## TiRuAl2 [F-43m]
r2SCAN results
single-crystal elastic constant C44: 125.4 GPa
ν (Hill average): 0.340

## InCuSb [F4̄3m, cubic]
rSCAN results
volume per atom: 22.2 Å³ per atom

## Ga4SiO4 [I-4]
GFN1-xTB (tight binding) results
Hill-averaged shear modulus GH: 19.47 GPa
VRH Young's modulus: 52.51 GPa
single-crystal elastic constant C11: 71.23 GPa
single-crystal elastic constant C12: 42.62 GPa
single-crystal elastic constant C13: 49.85 GPa
single-crystal elastic constant C33: 109.5 GPa

## Y₂ZnGeN₄ [I4̄, tetragonal]
r2SCAN results
formation energy per atom: -0.91 eV/atom

## K₂Na₂Cd₄Bi₃As [I4mm, tetragonal]
PBEsol results
Hill-averaged shear modulus GH: 9.28 GPa
VRH Young's modulus: 24.66 GPa
Γ-point frequency of the computational cell's topmost phonon branch: 156.1 1/cm
mixing energy relative to KNaCd₂Bi₂ and KNaCd₂As₂ in the P4mm structure: 14.78 meV per atom
ν (Hill average): 0.328
polycrystalline longitudinal sound velocity: 2.464 km s⁻¹

## ordered CuIn₀.₅Ga₀.₅Te₂ [I4̄, tetragonal]
HSE06 results
computed electronic band gap: 1.21 eV
expt.: CuIn0.5Ga0.5Te2 (alloy, I-42d): band gap = 1.27 eV (film, optical absorption)

## LaCuIn₃ [I4mm, tetragonal]
WC results
formation energy per atom: -0.37 eV/atom

## Ru₂Ge₃ [P4̄c2, tetragonal], external pressure of 3 GPa
HSE06 results
cell parameter a: 5.681 angstrom
lattice constant c: 9.171 angstrom
ρ: 9.426 g cm⁻³
⟨dNN⟩: 2.387 angstrom
d_min(Ge–first shell): 2.362 angstrom
longest Ge–X distance (X = first-shell neighbor): 2.579 angstrom
expt.: Ru2Ge3 (orthorhombic, Pbcn) at ambient pressure: density = 9.23 g/cm³; Ru2Ge3 (tetragonal Ru2Si3 type, P-4c2) at ambient pressure: a = 5.709 Å (x-ray diffraction)

## CaLaS₂F [P4/nmm, tetragonal]
r2SCAN results
formation energy per atom: -2.89 eV/atom

## KMgCuS₂ [P2/c, monoclinic], external pressure of 1.5 GPa
PET-OMat-S+D3(BJ) (machine-learned potential) results
remark: doubtful
frequency of the lowest Γ-point optical mode (negative values denote imaginary frequencies): 37.18 1/cm

## BaGa₂S₂Se₂ [Cccm, orthorhombic]
HSE06 results
computed lowest direct bandgap: 3.299 eV

## ordered Sc₀.₈₇₅Al₀.₁₂₅N [I4/mmm, tetragonal]
r2SCAN results
computed electronic band gap: 0.48 eV

## Al₆BAs₇ [R3m, rhombohedral]
PET-MAD-S 1.6 (machine-learned potential) results
Hill-averaged shear modulus GH: 42.80 GPa
VRH Young's modulus: 107.4 GPa
single-crystal elastic constant C11: 132.6 GPa
single-crystal elastic constant C12: 43.61 GPa
single-crystal elastic constant C13: 36.65 GPa
single-crystal elastic constant C33: 158.7 GPa

## TaWSe₃S [Pm, monoclinic], ε_biax = -1.5% in the (001) plane
r2SCAN+D3(BJ) results
cell parameter a: 5.716 angstrom
unit cell dimension b: 3.298 angstrom
lattice constant c: 6.641 angstrom
ρ: 8.761 g cm⁻³
⟨dNN⟩: 2.480 angstrom
d_min(Ta–first shell): 2.426 angstrom

## ordered GaSe₀.₇₅S₁.₂₅ [P1, triclinic]
PBEsol results
formation energy per atom: -0.45 eV/atom

## Ga₄AlP₂Bi₃ [R3m, rhombohedral]
HSE06 results
DOS within ~0.2 eV of EF: 0.042 states/eV per atom

## ordered GaP₀.₅Sb₀.₅ [R3m, rhombohedral], ε_biax = +1.2% in the (0001) plane
r2SCAN results
remark: without LO-TO splitting
top zone-centre optical mode: 354 1/cm

## CaBr₃ [P1̄, triclinic]
PBEsol results
remark: without LO-TO splitting
top zone-centre optical mode: 235 1/cm

## VSnS3Se [P3m1], on the lattice of VPtS3Se
LDA results
computed electronic band gap: 0.00 eV

## Ba₃In₂O₆ [I4/mmm, tetragonal], ε_biax = -2% in the (110) plane
PBEsol results
E(ε) − E(0): 8.562 meV per atom
average in-plane stress (tensile positive): -4.131 GPa

## SrTlClBr₂ [P2₁/m, monoclinic]
PBEsol results
static dielectric constant: 9.4

## TaAgNiCu [I-4m2]
PBEsol results
frequency of the lowest Γ-point optical mode (negative values denote imaginary frequencies): 144.3 1/cm

## Ta₄Zr [P1̄, triclinic]
MACE-MPA-0 (machine-learned potential) results
Γ-point frequency of the computational cell's topmost phonon branch: 137.8 1/cm

## Ta₂W₄Mo [R3̄m, rhombohedral]
PBEsol results
volume per atom: 16.1 Å³ per atom